With PET-MAD-S 1.6 (machine-learned potential), we obtain for SnSi3CGe3 (Cm) (remark: without LO-TO splitting) a highest zone-center phonon frequency of 701 cm⁻¹. Calculations on orthorhombic Al8PAs6Sb (Pmm2, No. 25) with PET-OMAD-S (machine-learned potential) (remark: without LO-TO splitting) yield a highest zone-center phonon frequency of 393 cm⁻¹. Calculations on cubic GaBSF4 (F-43m, No. 216) with SevenNet-0 (machine-learned potential) (remark: without LO-TO splitting) yield a highest zone-center phonon frequency of 1020 cm⁻¹. With GGA-PBE, we obtain for monoclinic BiNaO2 (C2/m, No. 12) (remark: without LO-TO splitting) a highest zone-center phonon frequency of 495 cm⁻¹. Calculations on tetragonal Ga2SrLi2 (I4/mmm, No. 139) ((001) biaxial strain, ε = +2%) with PET-OMat-S (machine-learned potential) (remark: without LO-TO splitting) yield a highest zone-center phonon frequency of 318 cm⁻¹. Calculations on cubic dicopper oxide (Cu2O) (Pn-3m, No. 224) ((110) biaxial strain, ε = +1.2%) with MACE-MPA-0 (machine-learned potential) (remark: without LO-TO splitting) yield a highest zone-center phonon frequency of 595 cm⁻¹. As measured, unstrained Cu2O (Pn-3m) has a highest zone-centre phonon of 79 meV (Γ4- (Γ15-) mode). With GGA-PBEsol, we obtain for SnGe3 (P3m1) (remark: without LO-TO splitting) a highest zone-center phonon frequency of 266 cm⁻¹. Calculations on alpha-mercury(II) sulfide ((0001) plane strained biaxially by -3%, remaining dimensions unchanged) with PBE+D3(BJ) (remark: without LO-TO splitting) yield a highest zone-center phonon frequency of 316 cm⁻¹. When unstrained HgS (P3121) is measured, the highest zone-centre phonon is 342 cm⁻¹ (Raman and infrared spectroscopy). With GGA-PBE, we obtain for tetragonal Hg2SeTe (P-4m2, No. 115) (remark: without LO-TO splitting) a highest zone-center phonon frequency of 136 cm⁻¹. Calculations on hexagonal bismuth tellurium iodide (BiTeI) (P63mc, No. 186) with rVV10 (remark: without LO-TO splitting) yield a highest zone-center phonon frequency of 147 cm⁻¹. When BiTeI (trigonal layered ambient-pressure phase, P3m1) is measured, the highest zone-centre phonon is 150 cm⁻¹ (single crystal, polarised Raman spectroscopy). With bond-order (force field), we obtain for trigonal Cd4Se3Te (P3m1, No. 156) (uniaxially strained by -1.5% along [0001]) (remark: without LO-TO splitting) a highest zone-center phonon frequency of 223 cm⁻¹. Calculations on ZrTe2 (P-3m1) (+1.5% biaxial strain in the (0001) plane) with LDA (remark: without LO-TO splitting) yield a highest zone-center phonon frequency of 217 cm⁻¹. Calculations on cubic SrTiO3 (Pm-3m) with r²SCAN (remark: without LO-TO splitting) yield a highest zone-center phonon frequency of 547 cm⁻¹. When it is measured, the highest zone-centre phonon is 546 cm⁻¹ (cubic perovskite, earlier experimental reports). Calculations on monoclinic Al4NiPt2Co (Pm, No. 6) with MACE-MPA-0 (machine-learned potential) (remark: without LO-TO splitting) yield a highest zone-center phonon frequency of 354 cm⁻¹. With GGA-PBEsol, we obtain for trigonal Zn3BeTe4 (P3m1, No. 156) (remark: without LO-TO splitting) a highest zone-center phonon frequency of 462 cm⁻¹. With GGA-PBE, we obtain for layered hexagonal scandium(III) nitride (remark: without LO-TO splitting) a highest zone-center phonon frequency of 497 cm⁻¹. Experiment gives ScN (Fm-3m) a highest zone-centre phonon of 340.7 cm⁻¹ (film, spectroscopic ellipsometry). With revPBE+D3(BJ), we obtain for orthorhombic GeSiO4 (Cmmm, No. 65) ((001) biaxial strain, ε = +1.5%) (remark: without LO-TO splitting) a highest zone-center phonon frequency of 852 cm⁻¹. Calculations on rhombohedral AlSc8BN10 (R-3m, No. 166) with PET-OMAD-S (machine-learned potential) (remark: without LO-TO splitting) yield a highest zone-center phonon frequency of 687 cm⁻¹. Calculations on rhombohedral MoReCu2O6 (R-3, No. 148) with MACE-MPA-0 (machine-learned potential) (remark: without LO-TO splitting) yield a highest zone-center phonon frequency of 596 cm⁻¹. With r²SCAN, we obtain for FeB-type titanium monosilicide (Pnma, No. 62) (uniaxially strained by +1% along [001]) (remark: without LO-TO splitting) a highest zone-center phonon frequency of 462 cm⁻¹. With GGA-PBE, we obtain for K2PtCl6-type rubidium hexachlorohafnate (remark: without LO-TO splitting) a highest zone-center phonon frequency of 321 cm⁻¹. Calculations on CdZn2STe2 (Cm) with LDA (remark: without LO-TO splitting) yield a highest zone-center phonon frequency of 310 cm⁻¹. Calculations on half-Heusler LuPtBi (F-43m) with GGA-PBE (remark: without LO-TO splitting) yield a highest zone-center phonon frequency of 120 cm⁻¹. With SevenNet-l3i5 (machine-learned potential), we obtain for orthorhombic TaPb2ScO6 (Amm2, No. 38) (remark: without LO-TO splitting) a highest zone-center phonon frequency of 709 cm⁻¹. Experiment gives TaPb2ScO6 (Fm-3m) a highest zone-centre phonon of 823 cm⁻¹ (single crystal, Raman scattering). Calculations on cubic hafnium(IV) carbide (HfC) (Fm-3m, No. 225) (at the lattice parameters of TiC) with SevenNet-l3i5 (machine-learned potential) (remark: without LO-TO splitting) yield a highest zone-center phonon frequency of 620 cm⁻¹. Calculations on Be2NiCo (Fm-3m) with MACE-MPA-0 (machine-learned potential) (remark: without LO-TO splitting) yield a highest zone-center phonon frequency of 444 cm⁻¹. With MACE-MPA-0 (machine-learned potential), we obtain for HfSiC2 (R3m) (remark: without LO-TO splitting) a highest zone-center phonon frequency of 633 cm⁻¹. Calculations on KI (Fm-3m) (-1.5% uniaxial strain along [110], other dimensions held) with GGA-PBEsol (remark: without LO-TO splitting) yield a highest zone-center phonon frequency of 106 cm⁻¹. Experiment gives KI (Fm-3m) a highest zone-centre phonon of 101 cm⁻¹ (film, far-infrared transmission). With MACE-MPA-0 (machine-learned potential), we obtain for Na2TaNbO6 (R-3) (remark: without LO-TO splitting) a highest zone-center phonon frequency of 908 cm⁻¹. Calculations on InCu2AuSn2 (I4mm) with PET-OMat-S (machine-learned potential) (remark: without LO-TO splitting) yield a highest zone-center phonon frequency of 166 cm⁻¹. Calculations on Ga5NSb4 (Imm2) with MACE-MPA-0 (machine-learned potential) (remark: without LO-TO splitting) yield a highest zone-center phonon frequency of 478 cm⁻¹. With GGA-PBEsol, we obtain for trigonal AlGaN2 (P3m1, No. 156) ((11-20) plane strained biaxially by +2%, remaining dimensions unchanged) (remark: without LO-TO splitting) a highest zone-center phonon frequency of 662 cm⁻¹.